Simulation summary

HSE06@PBE gives MgZn5S3Te3 in P3m1 a calculated smallest direct gap of 1.302 eV.
ωB97X predicts that trigonal AuAgCl6 in P312, no. 149 (at 1.5 GPa) (remark: doubtful) has a calculated smallest direct gap of 5.505 eV.
HSE03 gives monoclinic CdN3 in P2_1/c, no. 14 a calculated smallest direct gap of 2.195 eV.
PBE0 predicts that monoclinic AlGaTa2O8 in Cm, no. 8 has a calculated smallest direct gap of 6.794 eV.
PBEsol0 gives orthorhombic Nb2MoO8 in Cmm2, no. 35 (using the V2MoO8 cell parameters) a calculated smallest direct gap of 3.924 eV and a median of the optical transition energies of 8.537 eV.
r2SCAN+rVV10+SOC predicts that monoclinic Sn6H18F2N2Pd in C2/m, no. 12 has a calculated smallest direct gap of 2.416 eV.
HSE12 predicts that rhombohedral GaAl4P4As in R3m, no. 160 has a calculated smallest direct gap of 3.048 eV.
HSE06+D3 gives orthorhombic CS2 in Pnma, no. 62 a calculated smallest direct gap of 4.332 eV and a hole effective mass mh* harmonically averaged over directions of 2.127 m_0.
DFT-LDA gives triclinic Pb5SiO8 in P-1, no. 2 a calculated smallest direct gap of 2.245 eV.
HSE06@PBE gives trigonal In6GaAlN8 in P3m1, no. 156 (+2.4% biaxial strain in (0001), no Poisson relaxation) a calculated smallest direct gap of 1.053 eV.
PBE0 gives triclinic C8H8N18O8 in P-1, no. 2 (+2% biaxial strain in (001), no Poisson relaxation) a calculated smallest direct gap of 3.787 eV.
DFT-LDA predicts that rhombohedral HfOI2 in R3m, no. 160 (at 0.5 GPa) has a calculated smallest direct gap of 0.963 eV.
SG4 predicts that Pb4Sn3S6Se in Cm (-2% uniaxial strain along [010]) (remark: doubtful: the k-points may have missed a band edge, or a crossing of bands) has a calculated smallest direct gap of 0.405 eV.
HSE predicts that triclinic HfZrMo2O10 in P-1, no. 2 has a calculated smallest direct gap of 3.708 eV.
GW (G₀W₀@PBE) predicts that monoclinic C26H28N4O2 in P2_1/c, no. 14 (at 0.5 GPa) has a calculated smallest direct gap of 3.358 eV.
TASK gives rhombohedral Mg2YSbO6 in R3, no. 146 (sheared by +2.4% between the [0001] and [1-100] axes) a calculated smallest direct gap of 5.672 eV.
HSE06+D3 predicts that monoclinic C5H11NO5 in Cc, no. 9 has a calculated smallest direct gap of 7.065 eV.
TASK predicts that triclinic C12H12N2Te2 in P-1, no. 2 has a calculated smallest direct gap of 2.155 eV.
LC-ωPBE gives WS2 in P-6m2 a calculated smallest direct gap of 6.336 eV. Experiment gives WS2 (P63/mmc) a smallest direct gap of 1.97 eV (roughly, as the A exciton's energy, at an unstated temperature, by spectroscopic ellipsometry, on exfoliated multilayer flakes).
rev-vdW-DF2 gives trigonal InAl6BN8 in P3m1, no. 156 a calculated smallest direct gap of 1.400 eV.
HSE predicts that orthorhombic GeSe2 in Fdd2, no. 43 (+2.4% (100) biaxial strain) has a calculated smallest direct gap of 2.597 eV. In experiments on unstrained GeSe2 (P21/c), the band gap is 2.5 eV (crystalline).
r²SCAN gives RbReO4 in I41/a (+2% biaxial strain in the (100) plane) a calculated smallest direct gap of 4.738 eV.
TASK predicts that monoclinic Rb3KCu2Sb2 in Pm, no. 6 has a calculated smallest direct gap of 1.988 eV.
mBJ predicts that rhombohedral Mg2Zn2S3Se in R3m, no. 160 has a calculated smallest direct gap of 3.493 eV.
evGW0@r2SCAN predicts that orthorhombic La4PtO8 in Cmmm, no. 65 has a calculated smallest direct gap of 3.702 eV.
HSE gives orthorhombic Sr2GeO4 in Fddd, no. 70 (-0.8% uniaxial strain parallel to [100]) a calculated smallest direct gap of 5.333 eV.
HSE06+D3(BJ) gives monoclinic C6H6Se6 in P2_1/c, no. 14 a calculated smallest direct gap of 2.921 eV and a hole effective mass mh* harmonically averaged over directions of 1.527 m_0.
B3PW91 predicts that SnY4S7 in P-3m1 has a calculated smallest direct gap of 2.575 eV.
evGW@r2SCAN predicts that monoclinic In3Al2PSb4 in C2, no. 5 (+3% biaxial strain in (001), no Poisson relaxation) has a calculated smallest direct gap of 0.720 eV.
revTPSS predicts that tetragonal MgCd3S4 in P-4m2, no. 115 has a calculated smallest direct gap of 1.653 eV.
HSE12+SOC gives tetragonal LiMg2AlSe4 in I-4, no. 82 a calculated smallest direct gap of 3.855 eV, a hole effective mass mh* harmonically averaged over directions of 0.658 m_0, a Voigt–Reuss–Hill shear modulus of 19.20 GPa, a polycrystalline Young's modulus (Hill) of 50.55 GPa, a single-crystal elastic constant C11 of 61.88 GPa and a single-crystal elastic constant C12 of 39.24 GPa.
PBEsol+D3(BJ) predicts that orthorhombic Ga3AlP2As2 in Fmm2, no. 42 (+1.5% (100) biaxial strain) has a calculated smallest direct gap of 1.083 eV.